When monoclinic Sr2ScBiO6 in C2/c, #15 is calculated with SevenNet-l3i5+D3(BJ) (machine-learned potential), the average volume per atom is 14.1 A^3/atom.

When CdZnHg2Te4 in P-42m (+3% uniaxial strain along [001]) is calculated with Stillinger-Weber (force field), the average volume per atom is 32.6 A^3/atom.

We ran DFT-PBE on monoclinic Ni2Cu3 in C2/m, #12 (biaxial ε_∥ = +1%, (001) plane) and found that its average volume per atom is 11.6 A^3/atom.

When SiGe5P8 in Pm (at 3 GPa) is calculated with AM05, the average volume per atom is 21.1 A^3/atom.

We ran GFN1-xTB (tight binding) on rock-salt PbTe and found that its average volume per atom is 30.2 A^3/atom. Experimentally, it has a volume of 33.90 Å³/atom (diffraction).

We ran PET-MAD-S 1.6+D3(BJ) (machine-learned potential) on 33R-SiC in R3m, #160 (-0.5% strain applied along the [1-100] axis) and found that its average volume per atom is 10.2 A^3/atom. Measurements on unstrained SiC (P3m1) find a volume of 10.34 Å³/atom (diffraction).

When monoclinic ordered Sn0.5Ge1.5SiN4 in Pm, #6 (biaxial ε_∥ = +1.6%, (001) plane) is calculated with DFT-PBEsol, the average volume per atom is 12.6 A^3/atom.

When chalcopyrite CdSnAs2 is calculated with MACE-MPA-0 (machine-learned potential), the average volume per atom is 29.4 A^3/atom.

When tetragonal ordered Hf0.25Zr0.5Ti0.25O2 in I-42m, #121 is calculated with PET-OMat-S (machine-learned potential), the average volume per atom is 11.2 A^3/atom.

We ran LAK on cubic BaSrFeH6 in F-43m, #216 and found that its average volume per atom is 12.9 A^3/atom.

When wurtzite MgS in P63mc is calculated with r2SCAN+D3(BJ)-ATM, the average volume per atom is 22.4 A^3/atom. Experimentally, MgS (Fm-3m) has a volume of 17.61 Å³/atom (diffraction).

We ran Tersoff (force field) on rhombohedral ordered Si0.5Ge0.5 in R-3m, #166 (biaxial ε_∥ = -0.5%, (0001) plane) and found that its average volume per atom is 21.1 A^3/atom.